{"formula": "In2PbMo2O8 (indium lead molybdenum oxide)", "sg": "R-3m", "xc": "PBEsol", "formation energy from the elements [eV atom⁻¹]": -1.6}
{"formula": "BaSrAgAs (barium strontium silver arsenide)", "sg": "F-43m", "xc": "PBEsol", "formation energy from the elements [eV atom⁻¹]": -0.7}
{"formula": "HfZrCSi", "sg": "R3m", "xc": "TPSS", "remark": "doubtful: it includes the strain energy of another functional's geometry", "formation energy from the elements [eV atom⁻¹]": -0.8}
{"formula": "Heusler MnCo2Si", "sg": "Fm-3m", "experimental value": "formation enthalpy = -0.4394 eV/atom (powder, 298 K, high-temperature direct synthesis calorimetry)", "xc": "RPA@PBEsol", "remark": "doubtful: it includes the strain energy of another functional's geometry", "formation energy from the elements [eV atom⁻¹]": -0.4}
{"formula": "Al-Ni compound Al3Ni4", "sg": "I4/mmm", "xc": "PBEsol", "formation energy from the elements [eV atom⁻¹]": -0.4}
{"formula": "Hf-Ag-In compound Hf5AgIn4", "sg": "P4/mmm", "xc": "WC", "remark": "doubtful: it includes the strain energy of another functional's geometry", "formation energy from the elements [eV atom⁻¹]": -0.2}
{"formula": "PbLaFeSnO6", "sg": "Pc", "xc": "HSE06", "remark": "not the ground state", "formation energy from the elements [eV atom⁻¹]": -2.0}
{"formula": "Ba2MgSeO6", "sg": "Fm-3m", "xc": "LDA", "remark": "doubtful: it includes the strain energy of another functional's geometry", "formation energy from the elements [eV atom⁻¹]": -2.5}